First-principles data

formula  space group  functional  result  measured
rhombohedral AgAs2Cs5  R-3m  HSE  theoretical smallest direct gap 1.93 eV  -
triclinic ClH2I3P2  P1  HSE  theoretical smallest direct gap 2.87 eV  -
tetragonal Bi2GdIO4  P4/mmm  GGA-PBE  theoretical smallest direct gap 1.63 eV  -
orthorhombic B2MgNi2O6  Pnn2  r2SCAN+U  theoretical smallest direct gap 3.98 eV  -
triclinic AuCdF7  P-1  HSE  theoretical smallest direct gap 3.61 eV  -
trigonal As2HgO6  P-31m  r2SCANh  theoretical smallest direct gap 3.29 eV; density 7.25 g/cm^3; energy relative to competing phases -57 meV per atom  -
tetragonal MgO6Ta2  P4_2/mnm  HSE  theoretical smallest direct gap 4.48 eV  band gap = 4.28 eV (absorption edge in optical transmission)
delafossite CuScO2  R-3m  HSE  theoretical smallest direct gap 3.65 eV  optical gap = 3.88 eV (3-layer polytype, powder, UV-vis absorption spectra)